{"compound": "trigonal K2GeF6", "system": "+1.5% strain along the [0001] axis, no transverse cell relaxation", "method": "HSE06@PBE", "theoretical band gap [eV]": 8.43}
{"compound": "Sn2Mo2Se7Te", "space_group": "Pm", "method": "HSE06", "theoretical band gap [eV]": 0.00}
{"compound": "Li16Sb2N8O", "space_group": "R-3", "system": "6 GPa", "method": "PBE+D3", "theoretical band gap [eV]": 2.92}
{"compound": "TiSnS3Se", "space_group": "P3m1", "system": "+2.4% (0001) biaxial strain, out-of-plane dimension fixed", "method": "HSE06", "remark": "doubtful: the step to a band edge, which was taken from another method's bands, may not hold here", "theoretical band gap [eV]": 0.82}
{"compound": "SnC2O6", "space_group": "C2", "method": "HSE06@PBE", "theoretical band gap [eV]": 4.63}
{"compound": "TlCl", "space_group": "Cmcm", "method": "r2SCAN+rVV10", "theoretical band gap [eV]": 2.58, "experiment": "TlCl (Pm-3m): band gap 3.2 eV (single crystal, luminescence excitation spectra)"}
{"compound": "ZrSnS3Se", "space_group": "P3m1", "method": "PBE0", "theoretical band gap [eV]": 1.78}
{"compound": "B1 LiF", "method": "GW (G0W0 from PBE)", "theoretical band gap [eV]": 13.56, "experiment": "band gap 13.7 eV (single crystal, direct)"}
{"compound": "As2CoAlO6", "space_group": "Pmm2", "method": "LDA", "remark": "doubtful: the gap is so narrow that the bands may be crossed or inverted", "theoretical band gap [eV]": 0.03}
{"compound": "InGaO3", "space_group": "R-3", "method": "PBE0@PBE", "theoretical band gap [eV]": 3.68, "experiment": "InGaO3 (β-Ga2O3 type, C2/m): band gap 3.3 eV (approximate)"}
{"compound": "SrSc2TiO6", "space_group": "P4/mmm", "system": "on the lattice of SrAl2TiO6", "method": "LDA", "theoretical band gap [eV]": 0.00}
{"compound": "cubic Rb2SnBr6", "method": "GGA-PBEsol", "theoretical band gap [eV]": 1.23}
{"compound": "Na2TaNbO6", "space_group": "P4/m", "method": "HSE06@PBE", "theoretical band gap [eV]": 3.77}
{"compound": "PdAgCu2", "space_group": "P4/mmm", "system": "lattice fixed to that of AuAgCu2", "method": "GGA-PBEsol", "theoretical band gap [eV]": 0.00}
{"compound": "Heusler MnCo2Ga", "space_group": "Fm-3m", "method": "GGA-PBEsol", "theoretical band gap [eV]": 0.00, "experiment": "band gap 0 eV (L2_1 full Heusler, metallic, no gap)"}
{"compound": "B2 AgF", "method": "WC", "theoretical band gap [eV]": 0.00, "experiment": "AgF (rocksalt, Fm-3m): band gap 2.8 eV (indirect)"}
{"compound": "Mg3Hg5Se2Te6", "space_group": "R3m", "method": "LDA", "theoretical band gap [eV]": 0.00}
{"compound": "K3InCl6", "space_group": "Fm-3m", "system": "1.5 GPa", "method": "HSE06@PBE", "theoretical band gap [eV]": 5.34}
{"compound": "ordered Zr0.5Ti0.5O2", "space_group": "Cmmm", "system": "under biaxial strain of +1% in the (001) plane", "method": "HSE06", "theoretical band gap [eV]": 3.55, "experiment": "unstrained Zr0.5Ti0.5O2 (alloy, Pbcn): band gap 3.65 eV (diffuse reflectance at room temperature)"}
{"compound": "Ta2NbP3", "space_group": "P-6m2", "method": "r2SCAN+rVV10", "theoretical band gap [eV]": 0.00}
{"compound": "monoclinic ZrO2", "space_group": "P21/c", "system": "+1.6% biaxial strain in the (010) plane, other dimensions held", "method": "PBE0@PBE", "theoretical band gap [eV]": 6.37, "experiment": "unstrained ZrO2 (monoclinic, P21/c): band gap 5.83 eV (direct)"}
{"compound": "L12 PdCu3", "space_group": "Pm-3m", "system": "under biaxial strain of -1.5% in the (001) plane", "method": "revPBE", "theoretical band gap [eV]": 0.00, "experiment": "unstrained PdCu3 (Fm-3m): band gap 0 eV (a metal, no gap)"}
{"compound": "Ga2ZnO4", "space_group": "Fd-3m", "system": "lattice fixed to that of Sc2ZnO4", "method": "GGA-PBE", "theoretical band gap [eV]": 1.49}
{"compound": "α-PbO2-type SnO2", "method": "HSE06@PBE", "theoretical band gap [eV]": 2.61, "experiment": "SnO2 (Pbcn): band gap 3.74 eV (film, optical transmission)"}